Simulation summary

orthorhombic IrSeTe (space group #31) was studied in PET-MAD-S 1.6 (machine-learned potential), where its incompressibility equals 107 GPa.
hexagonal SiO2 (silicon(IV) oxide) (space group #182) was studied in Tersoff (force field) (remark: without LO-TO splitting), where its ω_max(Γ) equals 1239 cm-1. As measured, SiO2 (P42/mnm) has a highest zone-centre phonon of 966.2 cm⁻¹ (Raman).
Within MACE-MPA-0 (machine-learned potential), Ge5SiN8 (space group Pm) (+2% uniaxial strain along [001]) is found to have a mean atomic volume of 12 Å3/atom.
Within DFT-PBEsol, Nb2W2CN3 (space group Cmmm) is found to have an E_form of -0.5 eV/atom.
Within DFT-PBEsol, rhombohedral LaLuCO (space group #160) (uniaxially strained by -3% along [0001]) is found to have a lowest Γ-point phonon frequency excluding acoustic modes (imaginary reported as negative) of -151.7 cm-1.
Within GFN1-xTB (tight binding), rhombohedral ZrSi3CGe3 (space group #160) (remark: doubtful: it relaxed to a cell whose proportions differ from the given one's by over 8%) is found to have a mean atomic volume of 20 Å3/atom.
Zr2CSn MAX phase (space group #194) was studied in DFT-r2SCAN, where its mean atomic volume equals 18 Å3/atom.
Within r²SCAN+rVV10, trigonal FeMo2 (space group #164) (P-3m1-ordered, unlike-pair fraction 50%) is found to have a mean density of states in a window of roughly ±0.4 eV centred on EF of 0.620 states/eV per atom, an electron spin polarization in an energy window around EF of 12.70 % and a maximum site-projected spin moment of 2.743 μB.
Within DFT-r2SCAN, tetragonal BaPbZrHfO6 (space group #82) (remark: doubtful: it includes the strain energy of another functional's geometry) is found to have an E_form of -3.2 eV/atom.
Within DFT-PBEsol, Hf2ZrTaN4 (space group Cmmm) is found to have an E_form of -1.7 eV/atom.
Within GFN1-xTB (tight binding), monoclinic SiGe (space group #6) (ε_biax = +1% in the (001) plane) is found to have a mean atomic volume of 23 Å3/atom.
A 2D sheet of MoSSe (biaxially strained in plane by +1%) was studied in DFT-HSE06 (remark: doubtful), where its conduction band minimum below the vacuum level equals 4.6 eV.
Within DFT-PBE, Sc3TiN4 (space group Pm-3m) is found to have a mean atomic volume of 11 Å3/atom.
Within DFT-PBE, hexagonal Fe2SnSi (space group #187) (under 9 GPa) is found to have a magnetization M of 0.5 Bohr magnetons per atom.
triclinic SnGeSi2O8 (space group #1) was studied in DFT-PBEsol, where its electron band mass equals 0.62 mₑ.
Within DFT-PBE, hexagonal WSiC2 (space group #186) is found to have an E_form of 0.3 eV/atom.
tetragonal BaSrPb2O6 (space group #123) was studied in MACE-MPA-0 (machine-learned potential), where its incompressibility equals 106 GPa.
Within DFT-PBE, cubic Sr2AlSbO6 (space group #225) (under 15 GPa) is found to have an electron band mass of 0.33 mₑ.
Within PET-OMat-S (machine-learned potential), Sr3CdFe2O6 (space group C2/m) (-0.8% biaxial strain in the (100) plane) is found to have a mean atomic volume of 15 Å3/atom.
Within PET-OMat-S+D3(BJ) (machine-learned potential), trigonal YAlN2 (space group #156) is found to have a mean atomic volume of 14 Å3/atom.
Zn7S4Se3 (space group R3m) (+2.4% biaxial strain in the (0001) plane, other dimensions held) was studied in optB88-vdW, where its total energy per atom referenced to zero strain equals 11.48 meV/atom and its mean in-plane normal stress in the tension-positive convention equals 3.357 GPa.
Within DFT-PBEsol, monoclinic VSn3S8 (space group #10) (uniaxially strained by -2.4% along [010]) is found to have a mean density of states in a window of roughly ±0.4 eV centred on EF of 0.318 states/eV per atom, an electron spin polarization in an energy window around EF of 42.26 % and a maximum site-projected spin moment of 0.684 μB.
InGa2P3 (space group P3m1) was studied in DFT-HSE06, where its calculated lowest direct band-gap energy E_dir equals 1.926 eV.
Within DFT-PBE, trigonal NiPt (space group #156) (ε_biax = -1.6% in the (11-20) plane) is found to have a lattice parameter along the a axis of 2.685 angstrom, a lattice parameter c of 12.65 angstrom, a mass density of 15.77 g/cc, a mean nearest-neighbour (NN) spacing of 2.536 angstrom, a minimum first-shell distance around Ni of 2.423 angstrom and a maximum distance from Ni to its first-shell neighbors of 2.748 angstrom.
orthorhombic HfZrNbN3 (space group #44) was studied in PET-OMAD-S (machine-learned potential), where its mean atomic volume equals 11 Å3/atom.
Within PW91, CuAlO2 (space group R3m) (remark: doubtful) is found to have a mean density of states in a window of roughly ±0.2 eV centred on EF of 0.288 states/eV per atom.
trigonal Mo4Cr4CN7 (space group #156) (ε_biax = -1% in the (0001) plane) was studied in DFT-PBE (remark: doubtful), where its ε⊥ (normal to the (0001) plane) equals 0.517 %.
Within DFT-PBEsol, rutile-type iron difluoride is found to have a calculated band gap of 0.2 eV.
Within DFT-PBEsol, CeLaFe2Ge2 (space group P4mm) is found to have an E_form of -0.5 eV/atom.
tetragonal Co9PtNi2 (space group #123) was studied in DFT-PBEsol, where its mean density of states in a window of roughly ±0.4 eV centred on EF equals 1.108 states/eV per atom, its electron spin polarization in an energy window around EF equals -63.11 % and its maximum site-projected spin moment equals 1.678 μB.
Within PW91, tetragonal CsInTi2O6 (space group #121) (under 4 GPa) is found to have an electron band mass of 0.43 mₑ.
Nd2CuO4-type La2PdO4 was studied in WC (remark: doubtful), where its mean density of states in a window of roughly ±0.2 eV centred on EF equals 0.355 states/eV per atom.